[GFN1-xTB (tight binding)] W₂Nb₂S₃Se₅ in Pm (remark: without LO-TO splitting): highest phonon wavenumber at q = 0 (without LO–TO splitting) = 383 cm⁻¹
[CHGNet 0.3.0 (machine-learned potential)] BaFCl in P4/nmm (remark: without LO-TO splitting): highest phonon wavenumber at q = 0 (without LO–TO splitting) = 249 cm⁻¹
[DFT-PBEsol] Ba2ZrSnO6 in P4/mmm, +3.6% biaxial strain in the (110) plane (remark: without LO-TO splitting): highest phonon wavenumber at q = 0 (without LO–TO splitting) = 748 cm⁻¹
[SevenNet-0 (machine-learned potential)] La₂VCrO₆ in P4/mmm (remark: without LO-TO splitting): highest phonon wavenumber at q = 0 (without LO–TO splitting) = 621 cm⁻¹
[AM05] NiV₂ in Fm3̄m (remark: without LO-TO splitting): highest phonon wavenumber at q = 0 (without LO–TO splitting) = 229 cm⁻¹
[DFT-PBE] Sn₃Ge₅ in P3m1, under an applied pressure of 0.5 GPa (remark: without LO-TO splitting): highest phonon wavenumber at q = 0 (without LO–TO splitting) = 262 cm⁻¹
[DFT (r2SCAN)] diamond (carbon), +2% (001) biaxial strain (remark: without LO-TO splitting): highest phonon wavenumber at q = 0 (without LO–TO splitting) = 1291 cm⁻¹ [experiment: unstrained C (diamond, Fd-3m): highest zone-centre phonon = 1332.3 cm⁻¹ (Raman)]
[MACE-MPA-0 (machine-learned potential)] Ni₂SiAs in Pmn2₁ (remark: without LO-TO splitting): highest phonon wavenumber at q = 0 (without LO–TO splitting) = 342 cm⁻¹
[PET-OMAD-S (machine-learned potential)] GaB₃N₂As₂ in P3m1 (remark: without LO-TO splitting): highest phonon wavenumber at q = 0 (without LO–TO splitting) = 916 cm⁻¹
[PET-OMAD-S (machine-learned potential)] Li₂ClF in P4/mmm, uniaxial strain ε = +1.5% along [100] (remark: without LO-TO splitting): highest phonon wavenumber at q = 0 (without LO–TO splitting) = 516 cm⁻¹
[PBEsol+D3] aluminium nitride in P6₃/mmc, uniaxial strain ε = +1.5% along [112̄0] (remark: without LO-TO splitting): highest phonon wavenumber at q = 0 (without LO–TO splitting) = 792 cm⁻¹ [experiment: AlN (F-43m): highest zone-centre phonon = 646 cm⁻¹ (film, infrared spectroscopic ellipsometry)]
[DFT-PBEsol] rhombohedral perovskite potassium metaniobate (remark: without LO-TO splitting): highest phonon wavenumber at q = 0 (without LO–TO splitting) = 566 cm⁻¹ [experiment: highest zone-centre phonon = 600 cm⁻¹ (A1(TO) frequency)]
[SevenNet-0 (machine-learned potential)] AsIn₃O₆ in R3 (remark: without LO-TO splitting): highest phonon wavenumber at q = 0 (without LO–TO splitting) = 581 cm⁻¹
[EAM (force field)] Fe2PtNi5 in Pmm2 (remark: without LO-TO splitting): highest phonon wavenumber at q = 0 (without LO–TO splitting) = 303 cm⁻¹
[PET-OMAD-S (machine-learned potential)] MgCdCl4, sheet (remark: without LO-TO splitting): highest phonon wavenumber at q = 0 (without LO–TO splitting) = 317 cm⁻¹
[PET-OMat-S (machine-learned potential)] In₂SbAlAs₄ in P3m1 (remark: without LO-TO splitting): highest phonon wavenumber at q = 0 (without LO–TO splitting) = 299 cm⁻¹